DFT results

[DFT (r2SCAN)] RbAl3F10 in P4/mbm: magnetization M = 0.00 μB/atom
[DFT (r2SCAN)] ThNi9Si4 in I41/amd: magnetization M = 0.00 μB/atom
[hybrid DFT (HSE06)] Rb2NaRhF6 in #225: calculated smallest direct gap = 4.52 eV
[r2SCAN+rVV10] RaSiI6 in C2/c: crystal density = 5.64 g cm⁻³, formation energy with respect to competing phases = 162 meV/atom, cohesive energy (E_coh) = 2.76 eV per atom
[DFT (r2SCAN)] CeMgW2B8 in Amm2: cell volume per atom = 10.5 Å3/atom
[DFT (r2SCAN)] ZrIrSn in P-62m: heat of formation = -0.81 eV per atom
[DFT (r2SCAN)] Ba2ZnN2 in #139: crystal density = 5.43 g cm⁻³, formation energy with respect to competing phases = -71 meV/atom, cohesive energy (E_coh) = 3.64 eV per atom
[DFT (r2SCAN)] V2Fe3Ni9P7 in #174, anion: P: hydrolysis reaction energy ΔE for PH3 generation = -0.60 eV per H₂O
[DFT (r2SCAN)] Sc2ThS4 in C2/m: calculated electronic band gap = 0.00 eV
[r2SCAN+rVV10] Rb2NaBiF6 in #225: crystal density = 4.85 g cm⁻³, formation energy with respect to competing phases = 21 meV/atom, cohesive energy (E_coh) = 3.92 eV per atom
[DFT (PBE)] Cs2KLuCl6 in #225: cell volume per atom = 35.6 Å3/atom
[DFT (r2SCAN)] LiMg24Zr4 in #217: crystal density = 2.44 g cm⁻³, formation energy with respect to competing phases = 86 meV/atom, cohesive energy (E_coh) = 2.18 eV per atom, electronic DOS g(EF) = 0.33 per eV per atom
[r2SCAN+rVV10] Mn(OH)Br in #156: crystal density = 4.33 g cm⁻³, cohesive energy (E_coh) = 3.88 eV per atom
[r2SCAN+U] Li3FeF6 in #5 (remark: the magnetic order is undecided): largest atomic magnetic moment = 4.08 Bohr magnetons, magnetic polarization J = 0.00 T, energy by which FM order is favored over the best competing order = -0.4 meV per magnetic atom
[DD-r2SCANH] alpha-MgH2 in #136: calculated electronic band gap = 6.18 eV
[r2SCAN+rVV10] Mg3MnS4 in #215: magnetization M = 0.00 μB/atom
[DFT (PBE)] marcasite-type FeP2 in #58: crystal density = 5.13 g cm⁻³, cohesive energy (E_coh) = 4.53 eV per atom [experiment: density = 5.12 g/cm³ (X-ray)]
[r2SCAN+rVV10] ZnAl2Te4 in Pc: heat of formation = -0.55 eV per atom
[DFT (r2SCAN)] Nb2Mo2Fe3 in #191: largest atomic magnetic moment = 2.38 Bohr magnetons, magnetic polarization J = 0.00 T, absolute spin polarisation at the Fermi level = 0.0 %, energy by which FM order is favored over the best competing order = -46 meV per magnetic atom
[DFT (r2SCAN)] Li3ScSb2 in #164: calculated electronic band gap = 0.00 eV
[DFT (r2SCAN)] HfNiB2 in #62: cell volume per atom = 10.1 Å3/atom
[HSEsol] Rb2PdAs2 in #63: cell volume per atom = 30.0 Å3/atom
[DFT (r2SCAN)] KAgF3 in I4/mcm, bands: r2scan: frontier d-band width = 3.70 eV, t_max (frontier d bands) = 0.509 eV, effective lattice dimensionality set by the strong intersite hopping amplitudes = 3, spread in frontier d-orbital energies εd = 1.57 eV
[DFT (PBE)] Cs3EuAlTe4 in #5: crystal density = 3.87 g cm⁻³, cohesive energy (E_coh) = 2.94 eV per atom
[r2SCAN+D3] NbNBr in #59: heat of formation = -1.15 eV per atom
[DFT (r2SCAN)] RbBiIn2O6 in #176: calculated electronic band gap = 2.16 eV
[DFT (r2SCAN)] MgRu2Ge in #225: cell volume per atom = 13.8 Å3/atom
[r2SCAN+U, with Eu²⁺ and U = 5 eV] Eu2HIF2 in P3m1: bottom of the unoccupied 4f states (r2SCAN+U) = 11.9 eV, energy position of the topmost occupied 4f state from r²SCAN+U = 1.3 eV
[r2SCAN+rVV10] W2Be10C7 in P-3m1: magnetization M = 0.00 μB/atom
[hybrid DFT (HSE06)] Lu4As2Te3 in Immm: calculated electronic band gap = 0.27 eV
[DFT (r2SCAN)] NaCrTe2 in R-3m: magnetization M = 0.00 μB/atom [experiment: NaCrTe2 (P-3m1): saturation moment per atom = 0.65 μB (single crystal, in a saturating field, 2 K, SQUID magnetometry)]
[r2SCAN+rVV10] β-AgGaO2: magnetization M = 0.00 μB/atom